DFT results

At the rVV10 level, C2F3N (Cmc21, no. 36) (at 3 GPa) shows a theoretical band gap of 6.59 eV.
At the PET-OMat-S (machine-learned potential) level, Mn5W4 (P-3m1, no. 164) shows a cell volume per atom of 13.4 A^3/atom.
At the r2SCAN level, HgZnSeTe (P3m1, no. 156) shows a cell volume per atom of 29.1 A^3/atom.
At the MACE-MPA-0 (machine-learned potential) level, LaCoIr (Imma, no. 74) shows a lowest optical-branch frequency at the BZ center (negative for an imaginary mode) of 59.12 cm-1.
According to vdW-DF2, Ga4Al2PSb5 (P3m1, no. 156) has a ΔHf of -0.24 eV atom⁻¹.
According to HSE06, Li2ZnSiTe4 (P1) has a theoretical band gap of 1.42 eV.
According to PET-OMat-S (machine-learned potential), BaTiP2 (R-3m, no. 166) (remark: without LO-TO splitting) has a highest phonon wavenumber at q = 0 (without LO–TO splitting) of 294 cm-1.
According to PET-OMat-S (machine-learned potential), Y4SiGeS2 (Cmmm, no. 65) has a shear modulus (VRH average) of 43.65 GPa, a modulus of elasticity (Hill average) of 109.3 GPa, a Hill-averaged Poisson ratio of 0.252, a polycrystalline longitudinal sound velocity of 5.322 km/s, a transverse sound velocity vt of the polycrystalline aggregate of 3.063 km/s and a θD from elastic constants of 355.0 K.
According to HSE06, Ca4La4Sb3As (Amm2) (remark: doubtful: it includes the strain energy of another functional's geometry) has a ΔHf of -0.98 eV atom⁻¹.
At the PET-OMAD-S (machine-learned potential) level, δ′-dititanium nitride (biaxial ε∥ = +1.5%, (110) plane) shows a strain energy per atom of 4.999 meV atom⁻¹ and an average in-plane stress (σxx + σyy)/2 (tensile > 0) of 4.257 GPa.
At the MACE-MPA-0 (machine-learned potential) level, Nb3GaN (Cmcm, no. 63) (biaxial ε∥ = -0.8%, (001) plane) shows a cell volume per atom of 14.3 A^3/atom.
According to r2SCAN, Sc3InO (Pm-3m, no. 221) (+0.5% strain applied along the [111] axis) has a cell volume per atom of 17.6 A^3/atom.
At the mBJ level, zinc selenide (ZnSe) (R3m, no. 160) shows an electron band mass of 0.19 m_0. Experiment gives ZnSe (phase not stated) an electron mass of 0.145 m_e (single crystal, 1.5 K, polaron (cyclotron) mass, isotropic, cyclotron resonance).
At the r2SCAN level, Ag2SnSbSe4 (P2/m) (on the lattice of Ag2SnSbTe4) shows a mean nearest-neighbour (NN) spacing of 3.018 angstrom and an average of the 6 shortest interatomic distances from the Se site of 3.037 angstrom.
According to HSE06, BaSrTl4Se4 (P2/m, no. 10) (with the lattice vectors of BaSrTl4S4) has a theoretical band gap of 1.63 eV.
According to LDA, Li2TaO3 (C2/m, no. 12) (ordered, space group C2/m) (remark: doubtful: it includes the strain energy of another functional's geometry) has a ΔHf of -2.76 eV atom⁻¹.
At the r2SCAN level, TiNbCo4 (Pmma, no. 51) (remark: doubtful) shows a DOS near EF (about ±0.4 eV) of 1.098 states/eV per atom, a degree of spin polarisation around EF of -9.49 %, a maximum site-projected spin moment of 1.556 μB and a relative energy vs. F-43m ordering of -16.93 meV atom⁻¹.
At the r2SCAN level, double perovskite Ba2MoNiO6 (Fm-3m, no. 225) (remark: not the ground state) shows a Hill-averaged Poisson ratio of 0.276, a polycrystalline longitudinal sound velocity of 6.071 km/s, a transverse sound velocity vt of the polycrystalline aggregate of 3.378 km/s and a θD from elastic constants of 475.8 K.
At the mBJ level, monoclinic strontium aluminate (biaxial ε∥ = -0.5%, (100) plane) shows a theoretical band gap of 6.61 eV. In the lab, unstrained SrAl2O4 (P21) shows an optical gap of 6.5 eV (onset of fundamental absorption in VUV spectra).
At the PBEsol level, K7In5Sb4O16 (P2, no. 3) (remark: doubtful) shows an electron band mass of 1.38 m_0.
At the HSE06 level, Ba4SiGe3N8 (P-4, no. 81) shows a cell volume per atom of 15.3 A^3/atom.
According to HSE06, ScCuAlSn (Pmmm, no. 47) has a cell volume per atom of 18.0 A^3/atom.
At the LDA level, uranium diantimonide (USb2) (Pa-3, no. 205) shows a maximum site-projected spin moment of 1.966 μB. Measurements on USb2 (P4/nmm) find an ordered moment of 1.9 μB (single crystal, for U, elastic neutron scattering).
At the r2SCAN level, YInOSe2 (P4/nmm, no. 129) (remark: doubtful) shows a reciprocal of the direction-averaged inverse hole effective mass of 0.564 m_0.
According to HSE06, TlLaIn2Cl6 (R3, no. 146) has a theoretical band gap of 4.42 eV.
According to GFN1-xTB (tight binding), InB4NP4 (R3m, no. 160) has a DOS near EF (about ±0.2 eV) of 0.137 states/eV per atom.
At the r2SCAN level, CsNa2Au3Sb2 (R-3m) shows an onset of the high-absorption region (α ≥ 10/μm) of 1.251 eV, an optical reflectivity at a wavelength of 589 nm of 46.98 %, a real refractive index (589 nm) of 3.757, an imaginary part of the refractive index at 589 nm of 2.390, a real refractive index (193 nm) of 1.218 and an imaginary part of the refractive index at 193 nm of 1.249.
According to r2SCAN, WTiTa2O8 (Cm, no. 8) has a mean first-shell distance at the Ta site of 2.039 angstrom.
At the r2SCAN+SOC level, SrZnBiF (P4/nmm, no. 129) (biaxial ε∥ = +1%, (001) plane) shows a strain energy per atom of 1.168 meV atom⁻¹ and an average in-plane stress (σxx + σyy)/2 (tensile > 0) of 0.808 GPa.
According to HSE06, Zr4O2SbS (P-6m2, no. 187) has a theoretical band gap of 0.00 eV.
According to PBEsol+SOC, CaNiSn (P4/nmm) (+2% uniaxial strain along [001]) has a DOS near EF (about ±0.2 eV) of 0.742 states/eV per atom.
According to PBEsol, NaNdSe2 (R-3m, no. 166) has a cell volume per atom of 26.3 A^3/atom.